We ran HISS on hexagonal Eu<sub>2</sub>Cu<sub>2</sub>SiGe (P-6m2) (remark: doubtful: it relaxed to a cell whose proportions differ from the given one's by over 8%) and found that its V/N is 22.6 Å3/atom.

When tetragonal VMnAl (I4mm) is calculated with TM, the V/N is 12.6 Å3/atom.

When Y2AgHgGa4Al2 (C222) is calculated with r2SCAN, the V/N is 19.4 Å3/atom.

We ran AM05 on tetragonal RuCuGa<sub>2</sub> (P4/mmm) and found that its V/N is 13.2 Å3/atom.

When monoclinic BiSb<sub>3</sub>O<sub>8</sub> (C2) ((001) in-plane biaxial strain of +2%) is calculated with r2SCAN, the V/N is 13.3 Å3/atom.

When tetragonal Mg<sub>2</sub>SnSiN<sub>4</sub> (I-42m) (at 20 GPa) is calculated with PBEsol, the V/N is 10.9 Å3/atom.

When Hg4S3Te (Pmn21) is calculated with PBEsol, the V/N is 27.4 Å3/atom.

When tetragonal PtPdAgSi (P4mm) is calculated with PET-OMat-S (machine-learned potential), the V/N is 15.3 Å3/atom.

When monoclinic CdZn<sub>2</sub>SeTe<sub>2</sub> (P2) (uniaxial strain ε = +1.2% along [010]) is calculated with HSE06, the V/N is 26.1 Å3/atom.

We ran PBEsol on Ba2GaAl (R3m) (+1.5% biaxial strain in the (0001) plane) and found that its V/N is 39.4 Å3/atom.

When orthorhombic CaAg<sub>3</sub>Ga<sub>2</sub> (Cmmm) ((001) in-plane biaxial strain of -1%) is calculated with PBEsol, the V/N is 18.7 Å3/atom.

When ThOI2 (Cm) is calculated with r2SCAN+D3(BJ), the V/N is 28.9 Å3/atom.

We ran GFN1-xTB (tight binding) on anatase (TiO<sub>2</sub>) (uniaxial strain ε = +0.75% along [100]) and found that its V/N is 10.2 Å3/atom. In experiments on unstrained TiO2 (I41/amd), the volume is 11.17 Å³/atom (diffraction).

We ran PET-OMat-S (machine-learned potential) on cubic LaAu<sub>2</sub>Cd (Fm-3m) and found that its V/N is 23.6 Å3/atom.

When Li2TaNbO6 (Amm2) (-0.5% biaxial strain in the (001) plane) is calculated with vdW-DF2, the V/N is 14.8 Å3/atom.

When cubic Li<sub>3</sub>Sn (Fm-3m) (at 3 GPa) is calculated with HSEsol, the V/N is 15.8 Å3/atom.

When tetragonal CdSiN<sub>2</sub> (I-42d) (at 4 GPa) is calculated with PET-OMAD-S+D3(BJ) (machine-learned potential), the V/N is 11.3 Å3/atom.

When rhombohedral ordered Cd<sub>0.5</sub>Zn<sub>0.5</sub>Te (R3m) is calculated with PBEsol, the V/N is 31.1 Å3/atom.

We ran PET-MAD-S 1.6 (machine-learned potential) on trigonal MgZn<sub>2</sub>S<sub>3</sub> (P3m1) and found that its V/N is 20.6 Å3/atom.

We ran SevenNet-0 (machine-learned potential) on tetragonal Cs<sub>5</sub>AuS<sub>2</sub>Se (P4/mmm) and found that its V/N is 51.3 Å3/atom.

We ran PET-MAD-S 1.6 (machine-learned potential) on NbPt2 (Immm) (+0.8% biaxial strain in the (001) plane) and found that its V/N is 16.1 Å3/atom. In the lab, unstrained NbPt2 (Immm) shows a volume of 15.60 Å³/atom (diffraction).

We ran r2SCAN on LiCa2NTe (P4/mmm) and found that its V/N is 20.4 Å3/atom.

We ran r2SCAN+D3(BJ) on MgAt2 (P42/nmc) and found that its V/N is 43.4 Å3/atom.

We ran HISS on hexagonal Zr<sub>2</sub>N<sub>2</sub>Se (P6<sub>3</sub>/mmc) ((0001) in-plane biaxial strain of +0.5%) and found that its V/N is 15.1 Å3/atom.